Task: estimate the PBE+D3(BJ) result for V2Ti2S7Se [P3m1].
Answer: atomic volume 17.4 Å³ per atom

Q: What does DFT (r2SCAN) give for Ta2Nb4CN2 [C2]?
A: The atomic volume is 13.6 Å³ per atom.

Q: What does DFT (PBE) give for HfW2O6 [C2]?
A: The atomic volume is 14.1 Å³ per atom.

Q: What does DFT (PBE) give for PdFeZn2 [P4/mmm]?
A: The atomic volume is 13.7 Å³ per atom.

When LiCrO2 (R-3m) is measured, the volume is 8.76 Å³/atom (diffraction).
Task: estimate the rigid-ion Morse (force field) result for LiCrO2 [C2/m].
Answer: atomic volume 8.8 Å³ per atom

Task: estimate the DFT (PBEsol) result for Au2PdInSn4 [P2/m] (+1.5% equibiaxial strain in (001)).
Answer: atomic volume 23.4 Å³ per atom

Task: estimate the DFT-LDA result for Ge4S2SeTe [Pm].
Answer: atomic volume 21.7 Å³ per atom

Q: What does MACE-MPA-0 (machine-learned potential) give for ErNbC2 [R-3m]?
A: The atomic volume is 13.1 Å³ per atom.

Q: What does PET-OMat-S (machine-learned potential) give for cubic CsSnBr3 [Pm-3m] (P = 0.5 GPa)?
A: The atomic volume is 40.1 Å³ per atom.

Q: What does PBE+U give for TiSi2O6 [C222] (ordered, space group C222, 33% unlike pairs)?
A: The atomic volume is 16.0 Å³ per atom.

Task: estimate the DFT (r2SCAN) result for TaWCN [P3m1].
Answer: atomic volume 10.7 Å³ per atom

Task: estimate the PET-OMat-S (machine-learned potential) result for InAuSb2 [R3m].
Answer: atomic volume 33.0 Å³ per atom

Q: What does PET-OMat-S (machine-learned potential) give for SnGeSe2 [R-3m]?
A: The atomic volume is 25.2 Å³ per atom.

In the lab, Ta (Im-3m) shows a volume of 18.06 Å³/atom (diffraction).
Q: What does revPBE give for Ta [Im-3m]?
A: The atomic volume is 18.6 Å³ per atom.

In the lab, unstrained PtS2 (P-3m1) shows a volume of 18.26 Å³/atom (diffraction).
Task: estimate the PBE+D3(BJ) result for PtS2 [P-3m1] (-0.8% equibiaxial strain in (0001)).
Answer: atomic volume 17.2 Å³ per atom

Q: What does PET-MAD-S 1.6 (machine-learned potential) give for V2TiC3 [P-3m1]?
A: The atomic volume is 9.3 Å³ per atom.